Simulation summary

[GFN1-xTB (tight binding)] HfTi3N4 [P4/mmm]: V/N = 9.4 A^3/atom
[LDA] ZnO [P42/mnm], at 6 GPa: V/N = 11.4 A^3/atom [experiment: ZnO (P63mc) at ambient pressure: volume = 11.80 Å³/atom (diffraction)]
[PET-MAD-S 1.6+D3(BJ) (machine-learned potential)] Ga2AlN3 [P3m1, No. 156], +1.2% [11-20] uniaxial strain: V/N = 11.0 A^3/atom
[PBEsol] TiMnGa2 [Cmmm, No. 65], under biaxial strain of +1.5% in the (001) plane: V/N = 14.3 A^3/atom
[LDA] rhombohedral Ni3Se2 [R32]: V/N = 14.4 A^3/atom [experiment: volume = 15.21 Å³/atom (diffraction)]
[PBEsol] wurtzite LiF [P63mc]: V/N = 10.0 A^3/atom [experiment: LiF (Fm-3m): volume = 8.17 Å³/atom (diffraction)]
[PBE+D3(BJ)] Bi7AsS4 [P3m1, No. 156]: V/N = 27.3 A^3/atom
[PBE] B2 PdCu: V/N = 13.7 A^3/atom [experiment: volume = 13.34 Å³/atom (diffraction)]
[PBEsol] Ga3AlAs4 [P-4m2, No. 115]: V/N = 22.8 A^3/atom
[PBE] Nd2Fe13Co4B2 [C2/m, No. 12]: V/N = 13.0 A^3/atom
[r2SCAN] orthorhombic La2Ti2O7 [Cmc2_1, No. 36], under biaxial strain of +2% in the (001) plane: V/N = 13.0 A^3/atom [experiment: unstrained La2Ti2O7 (P21): volume = 12.65 Å³/atom (diffraction)]
[r2SCAN] Ga3PAsSb [Imm2]: V/N = 23.8 A^3/atom